Computed values

DFT-PBE predicts that a nanosheet of GeSSe (remark: doubtful) has an E_vac − E_VBM of 5.67 eV.
DFT (LDA) gives the (0001) surface of Sc2O3 (space group R-3c) (4.7 Å film) an E_vac − E_VBM of 4.28 eV.
RPBE gives the LiCuO(110) surface (space group I4/mmm) (film thickness 6.0 Å) an E_vac − E_VBM of 3.90 eV.
HSE06@PBE gives a slab cut parallel to the (001) plane of BaLa2HfO6 (ca. 9 Å thick, in the ordered crystal's own setting) an E_vac − E_VBM of 5.07 eV.
DFT-PBEsol predicts that the (010) surface of Ga2Al3P5 (space group Cm) (7.7 Å film) has an E_vac − E_VBM of 5.61 eV.
HSE03 gives a neutral Te vacancy in a sheet of GaGeTe (24-atom cell) (remark: doubtful) an E_vac − E_VBM of 4.90 eV.
LAK gives the (11-20) surface of Pb2SSe (space group R-3m) (8.5 Å film) an E_vac − E_VBM of 4.79 eV.
PBE+D3(BJ) gives a nanosheet of InGaSeTe (space group Cm) (2-layer) (remark: doubtful) an E_vac − E_VBM of 5.08 eV.
DFT-PBE predicts that a slab cut parallel to the (010) plane of Ta2O5 (thickness ≈ 13 Å) has an E_vac − E_VBM of 5.60 eV.
DFT-PBEsol predicts that the (11-20) surface of alpha-AgGaO2 (space group R-3m) (9.0 Å film) has an E_vac − E_VBM of 5.29 eV.
PBE+D2 gives a (110) film of InAs (about 13 Å thick, with Sb for the outermost As) an E_vac − E_VBM of 4.52 eV.
DFT (LDA) predicts that a sheet of HfSn2SSe5 (space group Cm) (2 layers) (remark: doubtful) has an E_vac − E_VBM of 6.09 eV.
DFT (LDA) gives the CaAl2Si2(11-20) surface (space group P-3m1) (film thickness 4.2 Å) an E_vac − E_VBM of 4.53 eV.
DFT (LDA) gives the cubic AlSb(110) surface (film thickness 19.8 Å) an E_vac − E_VBM of 5.03 eV. In experiments on it, the ionisation energy is 5.22 eV ((110) face).
DFT-PBEsol gives the wurtzite ZnTe(10-10) surface (film thickness 3.7 Å) an E_vac − E_VBM of 5.38 eV. Experimentally, ZnTe (phase not stated) has an ionisation energy of 5.76 eV (photothreshold).
DFT-PBEsol gives the InGaAl2P4(11-20) surface (space group P3m1) (film thickness 3.9 Å) an E_vac − E_VBM of 5.85 eV.
PBE+D3(BJ) predicts that a nanosheet of InTe (space group P6_3/mmc) (2-layer) has an E_vac − E_VBM of 5.05 eV.
HSE06@PBE predicts that the (110) surface of rock-salt LiCl (space group Fm-3m) (14.6 Å film) has an E_vac − E_VBM of 7.79 eV.
HSE06@PBE gives a sheet of In2TeSe (space group Cm) (1 layer) (remark: doubtful) an E_vac − E_VBM of 5.98 eV.
DFT (LDA) gives the (010) surface of InSc2N3 (space group Immm) (4.5 Å film) an E_vac − E_VBM of 4.46 eV.
DFT-PBE gives a nanosheet of BiSbSe2I2 (space group Pmc2_1) (1-layer) an E_vac − E_VBM of 5.98 eV.
HSE06@PBE predicts that the (11-20) surface of GaAlN2 (space group R3m) (9.5 Å film) has an E_vac − E_VBM of 6.56 eV.
DFT-PBE predicts that the (11-20) surface of InAlN2 (space group P3m1) (6.7 Å film) has an E_vac − E_VBM of 5.40 eV.
PBE+D3(BJ) predicts that a sheet of W2MoS6 (space group Cm) (1 layer) has an E_vac − E_VBM of 5.77 eV.